| Crystal | Space group | System | Functional | Remark | Result | measured |
|---|---|---|---|---|---|---|
| Cu2MgSiS3Se | Cm | - | HSE06 | - | energy of formation -0.81 eV per atom | - |
| Co2Mo | Cmcm | at a pressure of 15 GPa | HISS+SOC | - | theoretical band gap 0.00 eV | - |
| Sn4Ga2Co2SrBa | Amm2 | - | PET-OMat-S (machine-learned potential) | without LO-TO splitting | top optical phonon 246 cm⁻¹ | - |
| Ga2Cu4Pt5Ni | C2/m | at a pressure of 12 GPa | SOGGA | - | density of states within about 0.4 eV of the Fermi level 0.417 states/eV per atom | - |
| Sr6AlFeO2 | Fm-3m | -1% uniaxial strain along [111] | PBEsol | - | lattice constant a 10.14 Å; density 4.086 g/cm³; mean distance to the nearest neighbour 2.741 Å; shortest distance from Sr to its first shell of neighbours 2.533 Å; longest distance from Sr to its first shell of neighbours 2.535 Å; mean transverse strain 0.197 % | - |
| TaMg5O6 | C2/m | - | BLYP | doubtful: a missing or small moment may come from starting with too little spin, or none | energy of formation -2.41 eV per atom | - |
| GaCdAsSe | R3m | - | LDA | - | volume 24.5 Å³ per atom | - |
| ordered AlAs0.5Sb0.5 | Pmm2 | - | HSE06 | - | theoretical band gap 1.24 eV | - |
| cinnabar-type cadmium(II) telluride | - | uniaxially strained by +1% along [1-100], zero transverse strain | PBEsol | without LO-TO splitting | top optical phonon 167 cm⁻¹ | unstrained CdTe (F-43m): highest zone-centre phonon 141 cm⁻¹ (Raman scattering) |
| MnRhPtAl | F-43m | on the lattice of MnCoPtAl | r2SCAN | without LO-TO splitting | top optical phonon 319 cm⁻¹ | - |
| Mg2CaCs2S4 | C2/m | - | PBEsol | without LO-TO splitting | top optical phonon 389 cm⁻¹ | - |
| YMgPd6 | P4/mmm | on the lattice of CaMgPd6 | SOGGA | - | theoretical band gap 0.00 eV | - |
| IrSnSe | P21/c | - | BLYP | - | theoretical band gap 0.46 eV | - |
| Nb4AuSiC2 | P-6m2 | - | vdW-DF3-opt2 | - | density of states within about 0.2 eV of the Fermi level 0.557 states/eV per atom | - |
| Nb6As5P | P-62m | - | PBEsol+DMFT | - | largest lasting moment of a d shell in the paramagnet 0.000 μB; largest instantaneous moment of a d shell 1.727 μB; mass enhancement of the quasiparticles 1.102 | - |
| Zr2NaKO6 | Cm | - | SevenNet-0 (machine-learned potential) | doubtful: the cell is unstable against strain in DFT | bulk modulus 71 GPa | - |
| Ti2Hf5C7 | R3m | - | WC | doubtful: it includes the strain energy of another functional's geometry | energy of formation -0.32 eV per atom | - |
| Ni2Co2GeSi | P4mm | - | AM05 | doubtful: it includes the strain energy of another functional's geometry | energy of formation -0.31 eV per atom | - |
| barium metavanadate (BaV2O6) | C2/m | - | SCAN0 | - | theoretical smallest direct gap 5.462 eV | - |
| V2SSe2Te | P3m1 | - | r2SCAN+SOC | - | net moment 0.41 μB per atom | - |
| AuTi3 | I4/mmm | - | HISS | - | density of states within about 0.2 eV of the Fermi level 0.903 states/eV per atom | - |
| InSbS3 | Cmc21 | - | HSE06+D3(BJ) | without LO-TO splitting | top optical phonon 334 cm⁻¹ | - |
| TaAgCl6 | R-3 | under biaxial strain of +1.5% in the (0001) plane, other dimensions fixed | HSE06 | - | theoretical smallest direct gap 3.407 eV | - |
| antifluorite dilithium oxide | - | - | r2SCAN+D3(BJ)-ATM | without LO-TO splitting | top optical phonon 557 cm⁻¹ | highest zone-centre phonon 520 cm⁻¹ (antifluorite, powder, Raman spectroscopy) |